Simulation summary

formula & space group & system & method & remark & result & experiment \\
\hline
wurtzite ZnSe & P63mc & - & revPBE & - & computed lowest direct bandgap 1.484 eV & band gap 2.83 eV (wurtzite) \\
scheelite SrWO4 & I4_1/a & - & PBEsol & - & Voigt–Reuss–Hill shear modulus 31.78 GPa; E_VRH 83.05 GPa; second-order elastic constant C11 119.9 GPa; second-order elastic constant C12 64.72 GPa; second-order elastic constant C13 44.21 GPa; second-order elastic constant C33 104.2 GPa & - \\
hcp Mg & P6_3/mmc & biaxial ε_∥ = +0.5%, (0001) plane & PBE & without LO-TO splitting & maximum zone-center phonon frequency (no LO-TO splitting) 266 1/cm & unstrained Mg (hcp, P63/mmc): highest zone-centre phonon 7.23 THz (290 K, Γ3+ mode, from force-constant fit to measured phonon data) \\
Pt & Fm-3m & biaxial ε_∥ = +1.2%, (001) plane & r²SCAN & - & computed energy band gap 0.0 eV & unstrained Pt (Fm-3m): band gap 0 eV (a metal, no gap) \\